Computed values

At the r²SCAN+SOC level, CaLa2Li3 (space group P4/mmm) shows a ΔE_f of 0.09 eV per atom.

According to PBEsol, Y4GePTe2 (space group P2/m) has a near-Fermi-level density of states (DOS, window half-width ≈ 0.4 eV) of 0.281 states/eV per atom and a max. Γ phonon freq. (computed cell) of 278.2 cm-1.

According to PBEsol, ordered Ba2MgSb1.5As0.5 (space group Cm) (remark: doubtful) has an average ε_∞ of 10.44 and a directionally averaged long-wavelength refractive index of 3.231.

At the r²SCAN+D3(BJ) level, CaBiBO4 (space group C2/m) shows an average ε_∞ of 3.857 and a directionally averaged long-wavelength refractive index of 1.964.

According to TASK, NiSiO3 (space group R-3) (-2.25% uniaxial strain along [0001]) has a magnetization M of 0.40 μB/atom.

At the HSE06 level, ScGaN2 (space group R-3m) (+1.6% uniaxial strain along [11-20]) shows a calculated bandgap energy of 2.61 eV.

According to r²SCAN+SOC, YMgB4 (space group P6/mmm) (1/1 SL) has a near-Fermi-level density of states (DOS, window half-width ≈ 0.4 eV) of 0.261 states/eV per atom, a ħω_p (directional average) of 4.078 eV, an unscreened plasma energy in the basal plane of 4.461 eV, an intraband plasma frequency ω_p (E ∥ c) of 3.179 eV, a ρ_0λ averaged over transport directions of 17.45 10⁻¹⁶ Ω m² and a product of resistivity and electron mean free path in the ab plane of 14.85 10⁻¹⁶ Ω m².

According to SevenNet-0 (machine-learned potential), Fe4TiSi3 (space group P4/mmm) (remark: without LO-TO splitting) has a maximum zone-center phonon frequency (no LO-TO splitting) of 390 cm-1.

According to PET-OMAD-S (machine-learned potential), Hg6S5Se (space group R3m) has a modulus of rigidity (Hill average) of 13.39 GPa, a Hill-averaged Young's modulus of 37.20 GPa, a C11 of 75.83 GPa, a C12 of 49.98 GPa, a C13 of 41.59 GPa and a C33 of 87.77 GPa.

According to BEEF-vdW, CaPtGeH (space group P4/nmm) has a ΔE_f of -0.63 eV per atom.

At the PBEsol level, Ag4Zn2Si2Se7S (space group P1) shows an average electron effective mass of 0.11 m_0.

According to PBEsol+SOC, Zn2SnSiAs4 (space group I-42m) has a calculated bandgap energy of 0.00 eV.

According to PBEsol, barium aluminum tantalate (Ba2AlTaO6) (space group Fm-3m) has an isotropic average of the lattice thermal conductivity tensor at 300 K of 8.546 W/m-K, a lattice thermal conductivity (κ_xx + κ_yy + κ_zz)/3 at 300 K with one isotope per element of 8.579 W/m-K, an average ε_∞ of 4.716, a directionally averaged long-wavelength refractive index of 2.172 and a double refraction (n_e − n_o) of 0.000.

At the PBEsol level, K2Li2HfSe4 (space group C2/m) shows a Θ_D (elastic) of 247.0 K.

At the LDA level, HfPdNiAl (space group F-43m) shows a near-Fermi-level density of states (DOS, window half-width ≈ 0.2 eV) of 0.644 states/eV per atom and a ⟨v_F⟩ of 4.196 10⁵ m/s.

At the HSE06 level, chalcopyrite zinc silicon phosphide (space group I-42d) (+1% biaxial strain parallel to (001)) shows a calculated smallest valence-to-conduction band gap at the same k-point of 1.894 eV. As measured, unstrained ZnSiP2 (I-42d) has a smallest direct gap of 3.03 eV (80 K, thermoreflection).

At the PET-OMat-S (machine-learned potential) level, Mn2NiPt9 (space group P-3m1) (remark: without LO-TO splitting) shows a maximum zone-center phonon frequency (no LO-TO splitting) of 202 cm-1.

At the LDA level, CdHgZn4S6 (space group P3m1) shows a calculated smallest valence-to-conduction band gap at the same k-point of 0.700 eV.

According to r2SCAN, Ba2Cu2Cd2S5 (space group C2/m) (+2% uniaxial strain parallel to [001]) has an elastic strain energy of 1.533 meV/atom and a uniaxial tensile stress (negative in compression) of 0.993 GPa.

According to N12, ordered Cd0.6Hg0.4Se0.6Te0.4 (space group Cm) has a ΔE_f of -0.34 eV per atom.

According to PBEsol, barium triselenide (BaSe3) (space group P-421m) (+3.6% [100] uniaxial strain, lateral dimensions fixed) has a calculated bandgap energy of 0.82 eV. When unstrained BaSe3 (P-421m) is measured, the band gap is 1.6 eV (powder, optical absorption edge).

At the MACE-MPA-0 (machine-learned potential) level, In3GaN3Sb (space group R3m) shows a lowest q = 0 optical phonon frequency ν_opt (minus sign if imaginary) of 39.59 cm-1.

At the r²SCAN+D3(BJ)-ATM level, BeZn3S4 (space group P-43m) shows a calculated bandgap energy of 3.45 eV.

At the r2SCAN level, ordered Cs0.5Na0.5MgSb0.25As0.75 (space group I4mm) shows a volume per atom of 30.7 Å³/atom.

According to r²SCAN+D3(BJ), Sn3Pt2S8Se2 (space group P3m1) (-1.5% uniaxial strain parallel to [11-20]) has a calculated smallest valence-to-conduction band gap at the same k-point of 1.635 eV.

At the PET-OMAD-S (machine-learned potential) level, Mg2YSi2 (space group P4/mmm) (-1.6% biaxial strain parallel to (001)) shows a volume per atom of 19.2 Å³/atom.

According to PBEsol, RbNa2AgSO (space group Pmn21) has a low-frequency dielectric constant of 8.9.

At the PBEsol level, ZnCoB (space group P4/nmm) shows an electrical resistivity at 300 K of 14.4 micro-ohm cm.

At the HSE06+D3(BJ) level, AgGaP2Se5S (space group P1) shows a bulk elastic modulus of 36 GPa.

According to r2SCAN, full-Heusler NbFe2Al (space group Fm-3m) (+1% biaxial strain in the (110) plane) has a volume per atom of 12.8 Å³/atom.

According to PBEsol, ZnCd2HgS3Se (space group Pm) has a volume per atom of 24.2 Å³/atom.

At the r2SCAN level, LaTiSi3 (space group P63/mmc) (remark: doubtful) shows a near-Fermi-level density of states (DOS, window half-width ≈ 0.2 eV) of 0.251 states/eV per atom.